Compound, Symmetry, System, Functional, Remark, Result, measured
C6H4BClF3NO2, C2/c, -, r2SCAN+D3(BJ), -, atomic volume 11.6 Å3/atom, "volume = 12.17 Å³/atom (120 K, diffraction)"
Ti7Sn, I4/mmm, cell parameters taken from V7Sn, DFT (PBEsol), -, theoretical bandgap 0.00 eV, -
La3Pd2Ge4, C2/m, +1% uniaxial strain along [010], MVS, -, electronic density of states near the Fermi level (within about 0.2 eV) 0.477 states/eV per atom, -
ScGeSbS4, R3m, -, PET-OMAD-S (machine-learned potential), doubtful: it includes the strain energy of another functional's geometry, heat of formation -0.82 eV/atom, -
Ba4NiBiO8, Cmmm, -, PBEsol+DMFT, -, largest paramagnetic-state d-shell local moment at long times 0.571 μB; maximum equal-time d-shell moment 1.307 μB; quasiparticle mass enhancement 2.196, -
CrMn2Co, Fm-3m, +0.8% biaxial strain parallel to (110), PET-OMat-S (machine-learned potential), -, atomic volume 12.1 Å3/atom, -
Sc4InSeS2, P2/m, -, r2SCAN meta-GGA, -, "⟨dNN⟩ (In site, 6-fold coordination) 2.835 Å", -
CuAu-ordered CuInS2, P-4m2, -, WC, -, bulk modulus B 77 GPa, CuInS2 (I-42d): bulk modulus = 75 GPa
CuV2O6, P-1, under uniaxial strain of +2% in the [001] direction, HISS, doubtful, mh* (harmonic average over directions) 2.867 m₀, -
V2RuNi2Si4, P3m1, -, DFT-LDA, -, electronic density of states near the Fermi level (within about 0.2 eV) 0.814 states/eV per atom; spin polarization P close to the Fermi level 6.95 %; maximum spin magnetic moment on a single atom 0.278 μB, -
PbSi8C, R3m, -, PET-MAD-S 1.6 (machine-learned potential), -, C44 36.75 GPa; ν (Hill average) 0.297; vL (polycrystal) 5.958 km s⁻¹; shear sound speed (polycrystalline) 3.201 km s⁻¹; ΘD (elastic) 393.9 K, -
Hf3Ge2, P4/mbm, -, PET-OMAD-S (machine-learned potential), -, atomic volume 18.4 Å3/atom, -
monoclinic NaNiO2, -, +1.5% biaxial strain parallel to (001), DFT-LDA, -, atomic volume 9.4 Å3/atom, unstrained NaNiO2 (C2/m): volume = 9.98 Å³/atom (diffraction)
MgZn2O3, I-4m2, "+2% biaxial strain parallel to (110), zero out-of-plane strain", rigid-ion Morse (force field), -, strain energy 8.095 meV atom⁻¹; ⟨σ∥⟩ (tension positive) 5.236 GPa, -
AlB2, P6/mmm, "uniaxial [11-20] strain of +3%, laterally clamped", optB86b-vdW, -, electronic density of states near the Fermi level (within about 0.2 eV) 0.125 states/eV per atom; strain energy 12.66 meV atom⁻¹; axial stress under uniaxial loading (tensile positive) 15.76 GPa, -
Ba2WO5, Pnma, +1.5% biaxial strain parallel to (001), PET-OMAD-S (machine-learned potential), -, atomic volume 15.4 Å3/atom, -